Calculated properties

Co5Ag3 [P3m1], nonmagnetic calculation by r2SCAN → density of states within about 0.2 eV of the Fermi level 2.148 states/eV per atom, energy relative to the ferromagnetic start 653.5 meV per Co atom
Ge2Bi2Se5 [Cm] by BLYP → theoretical band gap 0.4 eV
C21H12OTe2 [P2/c] by HSE06+D3(BJ) → electron effective mass 2.05 electron masses
AgAs2BiSe6, atomically thin sheet by LDA → theoretical smallest direct gap 0.605 eV
Zn2SnPbAs2Sb2 [Fmm2] by HSE06 → theoretical band gap 0.0 eV
Al2SeS [Cm] by rev-vdW-DF2 → hole mass (harmonic mean over directions) 0.470 m_e, shear modulus (Hill average) 14.53 GPa, Young's modulus (Hill average) 36.09 GPa, Poisson's ratio (Hill average) 0.242
C18H16N4O2 [P-1], pressurized to 4 GPa by MACE-MPA-0+D3(BJ) (machine-learned potential) (remark: doubtful: it relaxed to a cell whose proportions differ from the given one's by over 8%) → volume 8 Å³ per atom; vs experiment: C18H16N4O2 (P-1) at ambient pressure: volume 9.82 Å³/atom (293 K, diffraction)
Au2GaPb2 [Cmc2_1], -0.75% axial strain in the [100] direction by r2SCAN → longest distance from Ga to its first shell of neighbours 3.377 Å, mean transverse strain 0.373 %